First-principles data

Formula & Symmetry & Case & Theory & Remark & Result & observed \\
\hline
B1 calcium sulfide & - & at 3 GPa & PET-OMAD-S (machine-learned potential) & - & longitudinal sound speed in the polycrystalline material 6.792 km s⁻¹; transverse acoustic velocity v$_T$ in polycrystalline form 3.988 km s⁻¹; θ$_D$ from the mean sound velocity 474.7 K & - \\
ordered Zr$_{0.5}$Ti$_{0.5}$N & P4/nmm & 2 + 2 superlattice & GGA-PBEsol & - & basal-plane resistivity due to electron-phonon scattering at 300 K 27.49 μΩ·cm; ρ$_c$ (phonon-limited, 300 K) 22.62 μΩ·cm; total EPC strength λ 1.078; electron mean free path at 300 K 3.226 nm & - \\
antifluorite Na2S & Fm-3m & - & PET-OMAD-S (machine-learned potential) & - & longitudinal sound speed in the polycrystalline material 5.129 km s⁻¹; transverse acoustic velocity v$_T$ in polycrystalline form 2.912 km s⁻¹; θ$_D$ from the mean sound velocity 339.1 K & - \\
rocksalt lanthanum monosulfide & - & - & r2SCAN meta-GGA & - & electron mean free path at 300 K 6.527 nm & - \\
TiZn3 & Fm-3m & - & rev-vdW-DF2 & - & density of states N(E) averaged over approximately E$_F$ ± 0.2 eV 0.499 states/eV per atom; mean carrier speed at the Fermi energy 3.450 10⁵ m/s & - \\
titanium nitride & - & +2% uniaxial strain along [111] & r2SCAN meta-GGA & - & ab-plane ρ × λ 5.912 10⁻¹⁶ Ω m²; ρλ along the c-axis 6.335 10⁻¹⁶ Ω m²; E$_{strain}$ 5.133 meV/atom; uniaxial normal stress (compression negative) 8.948 GPa & - \\
Ag$_2$Cd & R$\bar{3}$m & - & GGA-PBEsol & - & density 10.30 g cm⁻³; average nearest-neighbor distance ⟨d$_{NN}$⟩ 2.886 Å; length of lattice vector a 2.933 Å; c-axis lattice parameter 21.29 Å; average distance from the Cd site to its 12 nearest neighbors 2.933 Å & - \\
Hf2TiSi3 & P-3m1 & - & PET-MAD-S 1.6 (machine-learned potential) & without LO-TO splitting & ω$_{max}$(Γ) 405 cm⁻¹ & - \\
LaAgSb$_2$ & P4/nmm & at 8 GPa & DFT-LDA & - & density of states N(E) averaged over approximately E$_F$ ± 0.2 eV 0.269 states/eV per atom & - \\
TlYSe$_2$ & I4/mcm & - & PET-OMAD-S (machine-learned potential) & without LO-TO splitting & ω$_{max}$(Γ) 224 cm⁻¹ & - \\
rutile tin dioxide & P4$_2$/mnm & -1.5% biaxial strain in the (001) plane, other dimensions held & GGA-PBEsol & - & hole effective mass (harmonic mean over directions) 1.356 m_0; E$_{strain}$ 7.538 meV/atom; avg. in-plane stress (+ = tension) -6.375 GPa & - \\
Li2O & Fm-3m & +2.4% biaxial strain in the (111) plane & GGA-PBEsol & - & lowest optical phonon frequency at Γ (imaginary shown as negative) 402.3 cm⁻¹ & - \\
ordered Zr$_{0.5}$Hf$_{0.5}$O$_2$ & I4$_1$/a & on the lattice of ZrGeO4 & PBE0@PBE & - & theoretical min. direct gap 7.062 eV & - \\
AlB2-type titanium diboride & - & -4.5% biaxial strain in the (0001) plane & RPBE & - & ρλ along the c-axis 22.74 10⁻¹⁶ Ω m²; E$_{strain}$ 79.68 meV/atom; avg. in-plane stress (+ = tension) -34.98 GPa & - \\
Hf$_2$Pd & I4/mmm & - & r2SCAN meta-GGA & - & density of states N(E) averaged over approximately E$_F$ ± 0.2 eV 0.591 states/eV per atom; mean carrier speed at the Fermi energy 4.990 10⁵ m/s; ħω_p (directional average) 4.766 eV; unscreened plasma energy in the basal plane 4.832 eV; free-carrier plasma energy in the c direction 4.633 eV; product of resistivity and electron mean free path, averaged over directions 12.12 10⁻¹⁶ Ω m² & - \\
NbWCN & P3m1 & - & AM05 & - & E$_{form}$ -0.57 eV atom⁻¹ & - \\
zinc-blende SiGe & F-43m & - & optB86b-vdW & - & hole effective mass (harmonic mean over directions) 0.142 m_0 & - \\
ZrNb$_2$C & P6$_3$/mmc & - & GGA-PBE & - & density of states N(E) averaged over approximately E$_F$ ± 0.2 eV 1.006 states/eV per atom & - \\
hcp cadmium & P6$_3$/mmc & at 4 GPa & WC & doubtful: the cell's symmetry or starting geometry may have kept it from a lower structure & density of states N(E) averaged over approximately E$_F$ ± 0.2 eV 0.330 states/eV per atom; mean carrier speed at the Fermi energy 11.31 10⁵ m/s & - \\
CsCl-type OsAl & - & - & rSCAN & - & density of states N(E) averaged over approximately E$_F$ ± 0.4 eV 0.641 states/eV per atom & - \\
lithium metaarsenate & R$\bar{3}$c & - & RPBE & - & atomic volume 13.1 Å³/atom & LiAsO3 (R-3): volume 9.48 Å³/atom (diffraction) \\
TiZr$_2$N$_3$ & P$\bar{3}$m1 & on the lattice of HfZr2N3 & GGA-PBEsol & - & density of states N(E) averaged over approximately E$_F$ ± 0.2 eV 0.373 states/eV per atom; ħω_p (directional average) 6.928 eV; unscreened plasma energy in the basal plane 6.804 eV; free-carrier plasma energy in the c direction 7.170 eV; product of resistivity and electron mean free path, averaged over directions 7.825 10⁻¹⁶ Ω m²; ab-plane ρ × λ 7.848 10⁻¹⁶ Ω m² & - \\
magnesium orthosilicate & Fd$\bar{3}$m & - & GGA-PBEsol & without LO-TO splitting & ω$_{max}$(Γ) 811 cm⁻¹ & highest zone-centre phonon 837 cm⁻¹ (spinel, powder, micro-Raman) \\
NaCl-type yttrium monosulfide & - & - & r2SCAN meta-GGA & - & room-temperature resistivity 25.8 μΩ·cm & - \\